Simulation summary

Fe3Co2Mn (space group P-3m1), +1.5% biaxial strain in the (0001) plane by MEAM (force field) → average volume per atom 12 A^3/atom
MoReS₄, isolated sheet, +4% in-plane biaxial strain by LDA (VWN) → electronic density of states near the Fermi level (within about 0.2 eV) 0.440 states/eV per atom
fluorite hafnium(IV) oxide by PET-OMAD-S (machine-learned potential) → average volume per atom 11 A^3/atom [experiment: volume = 11.15 Å³/atom (diffraction)]
ZrClF (space group P6₃/mmc, hexagonal), at the lattice parameters of TiClF by DFT (LDA) → electronic density of states near the Fermi level (within about 0.2 eV) 0.774 states/eV per atom
La₃VO₆ (space group Cmc2₁, orthorhombic) by DFT-r2SCAN → net magnetization 0.2 Bohr magnetons per atom
Mg₂Ge₂N₃Cl₃ (space group R3, rhombohedral), at the lattice parameters of Cd₂Ge₂N₃Cl₃ by DFT-r2SCAN → average distance from each atom to its closest neighbor 2.151 Å, average Mg-site bond length (first coordination sphere) 2.419 Å
1T-stannic selenide (space group P3̄m1, trigonal), biaxial ε∥ = +2%, (0001) plane by LDA (VWN) (remark: doubtful: the gap is so narrow that the bands may be crossed or inverted) → calculated minimum direct energy gap 0.167 eV [experiment: unstrained SnSe2 (CdI2 type (C6), P-3m1): smallest direct gap = 1.62 eV (direct transition, optical absorption)]
Ga₂NAs (space group P4̄m2, tetragonal) by DFT-PBE → elastic stiffness constant C44 65.62 GPa, Poisson's ratio from the Hill-averaged bulk and shear moduli 0.292, calculated Vickers hardness (empirical relation) 6.796 GPa, longitudinal sound speed in the polycrystalline material 5.260 km s⁻¹, isotropic aggregate VS 2.852 km s⁻¹, Debye temperature derived from elastic moduli 367.5 K